First-principles data

1. MnP-type PdSi (Pnma), Zn substituting for Si, 1 in 16: PET-OMat-S (machine-learned potential) substitution energy -0.17 eV
2. cubic CdCl3Cs (#221): LDA computed electronic band gap 1.57 eV [measured: CdCl3Cs (P63/mmc): optical gap 4.75 eV (optical absorption)]
3. ordered ScIn0.5Ga0.5O3 (#8), neutral oxygen monovacancy (V_{O}) (next to 2 Ga), 30-atom cell, from the pure elements: PBE E_f 4.36 eV
4. CHf4NS2 (#164), neutral nitrogen monovacancy (V_{N}), 32-atom cell, from the pure elements: SevenNet-l3i5 (machine-learned potential) E_f 3.10 eV
5. HgMn2Sn (#47): PBE unit-cell edge length a 3.111 Å, b-axis lattice constant 3.790 Å, lattice constant c 6.119 Å
6. SrTe, (001) surface slab, about 13 Å thick, with Sn for the outermost Sr: r2SCAN average nearest-neighbor distance 3.113 Å, thickness between the outermost atoms 9.886 Å, separation between a replacement atom and the closest atom in the rest of the thin film 3.033 Å
7. AlO8ScTa2 (#44), phosphorus substitutional on oxygen (P_{O}) (site 1 of 4), 1 in 24: RPBE (remark: doubtful: it includes the strain energy of another functional's geometry) substitution energy 8.19 eV
8. ordered NbAs0.5P0.5 (#44), (010) face, 8.5 Å film: WC density of states within about 0.2 eV of the Fermi energy 0.711 states/eV per atom
9. hcp Ag (P63/mmc), (0001) surface, 9.6 Å film: PW91 work function φ 4.44 eV [measured: Ag (Fm-3m): work function 4.3 eV (bulk)]
10. NbSi2Zr (#166), (11-20) face, 5.6 Å film: PBE average nearest-neighbor distance 2.538 Å, extent of the slab's atomic coordinates along the surface normal 4.048 Å, shortest interatomic distance d_min 2.454 Å
11. Cs2FH5Mn (#107): PBEsol formation enthalpy -0.60 eV/atom
12. Ga3SSb3Se6Te2, ultrathin sheet: HSE06@PBE (remark: doubtful) valence band maximum below the vacuum level 4.79 eV
13. AlInO3 (#194): HSE06@PBE computed largest spacing between adjacent energy levels near the Fermi level 4.013 eV, computed energy gap between occupied and unoccupied states 4.013 eV
14. TiCo6Si3Ge3 (P3m1): LDA (VWN) density of states within about 0.4 eV of the Fermi energy 0.717 states/eV per atom, maximum local spin moment 0.000 Bohr magnetons
15. Al2CS (R3m): r2SCAN (remark: doubtful: it includes the strain energy of another functional's geometry) formation enthalpy -0.62 eV/atom
16. CGe2Si9 (#156), neutral silicon-on-germanium antisite (Si_{Ge}) (site 2 of 2), 48-atom cell: PBEsol computed energy gap between occupied and unoccupied states 0.000 eV